DFT results

O9Pb3Ti2Zr in Pm, -1.5% strain applied along the [010] axis / PBE / calculated direct band gap 2.307 eV
IrSn4 in Ccce / r²SCAN+SOC / calculated VBM–CBM gap 0.00 eV [measured: IrSn4 (I41/acd): band gap 0 eV (a metal, no gap)]
CGe4 in Imma, in the Si4C lattice / PW91 / average DOS within approximately ±0.2 eV of the Fermi level 0.184 states/eV per atom
SSeSnZn, freestanding sheet / HSEsol / calculated VBM–CBM gap 0.57 eV
TaVMoO8 in Cm, at 10 GPa / PBE / calculated direct band gap 1.589 eV
La2NiO6Ti in P4/mmm, in the La2NiAlO6 lattice / PBEsol / average DOS within approximately ±0.2 eV of the Fermi level 0.182 states/eV per atom
AlAsInSb in Pm / PBEsol / V/N 28.6 Å3/atom
rock-salt NSc, ε_biax = +3% in the (001) plane, all other strains zero / LDA / total energy per atom referenced to zero strain 30.60 meV atom⁻¹ / average in-plane normal stress (+ tensile, − compressive) 13.89 GPa